Simulation summary

Formula  Space group  Case  Theory  Remark  Result  experimental value
HfZr₂TaSe₈ (hafnium zirconium tantalum selenide)  P2/m, no. 10  -  PET-OMat-S (machine-learned potential)  doubtful: it includes the strain energy of another functional's geometry  formation energy -1.19 eV/atom  -
Co₃Pt₂Si₅ (cobalt platinum silicide)  C2/m, no. 12  -  r2SCAN  -  volume 12.4 Å³/atom  -
MgHg₃Se₃Te  Pmm2, no. 25  -  MACE-MPA-0 (machine-learned potential)  -  volume 25.3 Å³/atom  -
spinel CoFe₂O₄  Fd-3m, no. 227  under 3 GPa  rigid-ion Morse (force field)  -  volume 10.1 Å³/atom  -
BaCu₂O₂ (barium copper oxide)  I4₁/amd, no. 141  +2% uniaxial deformation along [001]  r2SCAN  -  calculated band gap 1.84 eV  -
HfO₂ (hafnium oxide)  Pbcn, no. 60  +1.5% uniaxial deformation along [001]  HSE06  -  longest distance from Hf to its first shell of neighbours 2.143 Å; mean transverse strain -0.408 %  -
Ni2AgPb  I4/mmm  -  LDA  -  calculated band gap 0.00 eV  -
HgAlNO  Pmma, no. 51  -  PBEsol  -  mean electron effective mass 0.59 m_e  -
Sr3Al3Si2NbO14  P321  -  optB88-vdW  doubtful  mean electron effective mass 2.51 m_e  -
intermetallic Nb₃Ru₆AlNi₂  Immm, no. 71  in the unit cell of Nb₃Ru₆Ti₂Al  r2SCAN  -  calculated band gap 0.00 eV  -
In₃BN₂P₂  P3m1, no. 156  -  vdW-DF2  -  formation energy 0.13 eV/atom  -
intermetallic Y₂ReRu₂  Immm, no. 71  -  MACE-MPA-0 (machine-learned potential)  -  shear modulus (Hill average) 47.61 GPa; Young's modulus (Hill average) 127.7 GPa; Poisson's ratio (Hill average) 0.341; longitudinal speed of sound in a polycrystal 4.661 km/s; transverse speed of sound in a polycrystal 2.289 km/s; elastic Debye temperature 278.8 K  -
ordered Sn₀.₂₅Ge₀.₇₅S  Pmmm, no. 47  -  LDA  -  volume 19.7 Å³/atom  -
Sr₃Ga₃Ge₂TaO₁₄  P321, no. 150  (0001) plane strained biaxially by +1%  HSE06  -  strain normal to the (0001) plane -0.726 %  -
AuNiF₆ (gold nickel fluoride)  P3, no. 143  -  HISS  -  net magnetic moment 0.21 μB/atom  -
SbSeI  Pnma, no. 62  (001) plane strained biaxially by +0.75%  HSE06@PBE  -  calculated band gap 1.99 eV  unstrained SbSeI (Pnma): band gap 1.66 eV
intermetallic FeCo₄Zn  C2/m, no. 12  -  MACE-MPA-0 (machine-learned potential)  -  volume 11.6 Å³/atom  -
intermetallic ZrPdAl  Imma, no. 74  -  PBEsol  -  density 7.437 g/cm³; mean distance to the nearest neighbour 2.723 Å; lattice constant a 5.269 Å; lattice constant b 5.297 Å; lattice constant c 7.188 Å; mean distance from the Pd site to its 6 nearest neighbours 2.611 Å  -
Fe2Al3Ga  C2  -  PBEsol  without LO-TO splitting  highest zone-center phonon frequency 483 cm-1  -
C₆H₄S₄  P2₁/c, no. 14  under 6 GPa  r2SCAN+D3(BJ)-ATM  -  volume 11.0 Å³/atom  C6H4S4 (P21/c) at ambient pressure: volume 13.96 Å³/atom (150 K, diffraction)
PbPtO₄ (lead platinum oxide)  I4₁md, no. 109  -  PBEsol  doubtful: the gap is so narrow that the bands may be inverted  hole mass (harmonic mean over directions) 2.295 m_e  -
intermetallic CoNi  Pnma, no. 62  -  HSE06  doubtful: the cell isn't fully relaxed  volume 11.8 Å³/atom  -
MnGa2  I4/mmm  -  PBEsol  -  density of states within about 0.2 eV of the Fermi level 0.476 states/eV per atom; mean Fermi velocity 2.868 10⁵ m/s; spin polarisation near the Fermi level -79.63 %; shear modulus (Hill average) 46.27 GPa; Young's modulus (Hill average) 125.6 GPa; elastic constant C11 177.9 GPa  -
ScSeF  C2/m, no. 12  in the unit cell of InSeF  SevenNet-0+D3(BJ) (machine-learned potential)  -  bulk modulus 31 GPa  -
Cs₂NaInF₆ (cesium sodium indium fluoride)  Fm-3m, no. 225  -  B1WC  -  calculated smallest direct gap 7.559 eV  -
Ba3ZrTi2O9  Pmm2  at 3 GPa  optB88-vdW  doubtful  hole mass (harmonic mean over directions) 1.240 m_e  -
SiTe  Cmc21  -0.75% uniaxial strain along [001]  r2SCAN+rVV10  -  volume 28.6 Å³/atom  -
SeOH₂  Pca2₁, no. 29  under 3 GPa  HSE06+D3  -  volume 11.0 Å³/atom  -
SnSb₂Se₂Te₂  I-4m2, no. 119  -  r2SCAN  doubtful  density of states within about 0.2 eV of the Fermi level 0.275 states/eV per atom  -
K2PdNiH6  P-3m1  -  HSE06  -  volume 13.9 Å³/atom  -
RbNbO₃ (rubidium niobium oxide)  R3m, no. 160  -  HSE06  -  calculated band gap 4.25 eV  -
C₂H₈N₆NiS₂  P2₁/c, no. 14  under 4 GPa  rVV10  -  calculated smallest direct gap 1.457 eV  -